DFT results

According to hybrid DFT (HSE06), Na2Li2BaP2 (space group R-3m) has a conduction-band effective mass of 0.40 mₑ.

At the MACE-MPA-0 (machine-learned potential) level, Mg₂Hg₃SeTe₄ (space group R3m, rhombohedral) (lattice fixed to that of Mg₂Hg₃STe₄) shows a lowest zone-center optical phonon frequency (negative if imaginary) of 16.84 1/cm.

According to DFT-PBEsol, La₃YS₆ (space group P3m1, trigonal) (biaxially strained by -0.5% in the (11-20) plane) has a static εr of 19.4.

At the DFT-PBEsol level, NiPdAg₄ (space group Pmmm, orthorhombic) shows a lowest zone-center optical phonon frequency (negative if imaginary) of 57.93 1/cm.

According to HSE06+D3, AlGa3S4F4 (space group P3m1) has a highest Gamma-point phonon wavenumber of the calculated cell of 829.9 1/cm and an alloy formation enthalpy from the P3m1 parent compounds GaSF and AlSF of 0.540 meV/atom.

According to DFT (r2SCAN), MgCd3S3Se (space group Cm) has a static εr of 8.4.

According to DFT-PBEsol, Ni₅Au (space group P4/mmm, tetragonal) has a transverse sound velocity vt of the polycrystalline aggregate of 2.580 km s⁻¹ and a Debye temperature from elastic constants of 381.0 K.

According to DFT (r2SCAN), CoNi₂Ga₃ (space group P4/mmm, tetragonal) has a density of states N(E) averaged over approximately EF ± 0.2 eV of 0.481 states/eV per atom.

According to PET-OMAD-S (machine-learned potential), Ag₂Au (space group Cmcm, orthorhombic) has a V/N of 16.7 Å³/atom.

According to DFT (LDA), 1T-VSe₂ (space group P-3m1, trigonal) (under +1.5% shear between [1-100] and [11-20]) (remark: doubtful) has a lowest zone-center optical phonon frequency (negative if imaginary) of 152.7 1/cm.

As measured, unstrained MnGa2Se4 (I-4) has an ordered moment of 4.8 μB (for Mn, neutron powder diffraction at 4.2 and 3 K). At the v2-sregTM level, MnGa₂Se₄ (space group I-4, tetragonal) (biaxially strained by -2.4% in the (001) plane) shows a highest spin magnetic moment among all atomic sites of 4.291 μ_B.

At the PBEsol+D3(BJ) level, Hg₈SeTe₇ (space group P-42m, tetragonal) (remark: doubtful: it includes the strain energy of another functional's geometry) shows a formation energy of -0.06 eV/atom.

According to r²SCAN+D3(BJ), TaWS₂Se₂ (space group P3m1, trigonal) ((0001) biaxial strain, ε∥ = +3%, ε⊥ = 0) (remark: without LO-TO splitting) has a maximum zone-center phonon frequency (no LO-TO splitting) of 393 1/cm.

According to PET-OMat-S (machine-learned potential), HfPtNiIn (space group F-43m) has a lowest zone-center optical phonon frequency (negative if imaginary) of 58.56 1/cm.

As measured, Gd2O3 (Ia-3) has a density of 7.41 g/cm³ (288 to 298 K). At the DFT-PBEsol level, A-type Gd₂O₃ shows a calculated density of 8.691 g/cm^3, a mean nearest-neighbour distance of 2.297 Å, a lattice constant a of 3.702 Å, a c-axis lattice parameter of 5.835 Å and an avg. distance from Gd to its 4 NNs of 2.251 Å.

At the WC level, Li₃BiS₄ (space group I-42m, tetragonal) (remark: doubtful) shows a conduction-band effective mass of 0.64 mₑ.